Experimentally, CsNiCl3 (P63/mmc) has an optical gap of 3.51 eV (powder, diffuse reflectance).
Q: What does r2SCAN+U+rVV10 give for CsNiCl3 (P63/mmc)?
A: The calculated smallest direct gap is 3.41 eV.